W4Re (R-3m), (0001) slab, 13.6 Å thin film | LDA | theoretical band gap 0.0 eV
aluminium tantalate (P2/c) | MACE-MPA-0+D3(BJ) (machine-learned potential) | formation energy -3.1 eV per atom
Ti3NbCN3 (R3m), (11-20) slab, 6.0 Å thin film | PBEsol | surface energy 3.1 J/m²
CdMgTe2 (P-4m2) | PET-OMAD-S+D3(BJ) (machine-learned potential) | volume 33 Å³ per atom
CdHg2SeTe2 (P3m1), neutral native Hg interstitial (Hg_i), 24-atom supercell | PBEsol | largest shift of a host atom 0.345 Å
Fe2CoNi (P4/mmm), (1 1 0) slab, 4.0 Å thin film | LDA (remark: doubtful: the cells may differ in a second way, such as a distortion that only some of them made, so their differences needn't come from the stated change) | density of states within about 0.2 eV of the Fermi level 0.957 states/eV per atom | spin polarisation near the Fermi level -59.72 % | largest spin moment on one atom 2.738 μB
Cs2PtC2 (P-3m1), (11-20) slab, 5.8 Å thin film | PBEsol | surface energy 0.2 J/m²
Al5B2P7 (Cm), Hg at the Al position (Hg_Al) (site 1 of 3), 1/10 substitution | PBE | theoretical widest gap near the Fermi level 0.491 eV | theoretical gap between filled and empty levels 0.000 eV
ZnHgSSe (P3m1), (11-20) slab, 4.1 Å thin film | HSE06 | theoretical band gap 3.0 eV
TiSiC2 (P3m1) | PBEsol | lattice constant a 3.205 Å | lattice constant c 20.82 Å
AgAl (P-6m2), (11-20) surface, 10.2 Å film | PBE | work function 4.0 eV
BeCd3S2Se2 (P3m1) | r²SCAN | lattice constant a 4.061 Å | lattice constant c 13.56 Å
PtNiGe (Pmmn), (1 0 0) slab, 4.2 Å thin film | PBEsol | work function 4.9 eV
HfSn2SiO8 (Cmm2), Al at the Sn position (Al_Sn) (site 1 of 2), 1/8 substitution | PBE | theoretical widest gap near the Fermi level 2.179 eV | theoretical gap between filled and empty levels 0.000 eV
PbSb2O6-type CaSb2O6 (P-31m), N substituting for O, 4.17% N | HSE06+D4 | theoretical widest gap near the Fermi level 3.416 eV | theoretical gap between filled and empty levels 3.416 eV | net spin moment of the cell 1 μB | largest spin moment on one atom 0.711 μB; vs experiment: undoped CaSb2O6 (layered structure, P-31m): band gap 3.6 eV
MgCdZnS3 (P3m1), neutral antisite Mg on the Zn sublattice (Mg_Zn), 24 atoms per supercell, pure elements as reference | LDA (remark: doubtful: it includes the strain energy of another functional's geometry) | formation energy -1.2 eV
Mg3ZnO4 (Pm-3m), Al at the Zn position (Al_Zn), 1/4 substitution | PBE+D3(BJ) (remark: doubtful) | net spin moment of the cell 0.281 μB | largest spin moment on one atom 0.029 μB
MgPbO2 (P4mm), 2D slab, 2-layer-thick film | HSE06@PBE | theoretical band gap 2.6 eV
PdNiGeSi (P21/m), (010) surface, 3.4 Å film | LDA | work function 4.8 eV
BaCuP (P63/mmc), (11-20) slab, 4.1 Å thin film | LDA | ionization energy 3.0 eV
diamond cubic silicon, Ga on a lattice site (Ga_Si), 1/54 substitution | PET-OMat-S (machine-learned potential) | substitution energy 0.4 eV
α-aluminum, (1 1 1) slab, 11.5 Å thin film | WC | work function 4.1 eV; vs experiment: work function 4.25 eV (fcc, (111) face)
Na3AgLi4Se4 (P-43m) | PBE | volume 22 Å³ per atom
Ga3AlAs2Bi2 (Cm) | PBE (remark: without LO-TO splitting) | highest zone-center phonon 321 cm⁻¹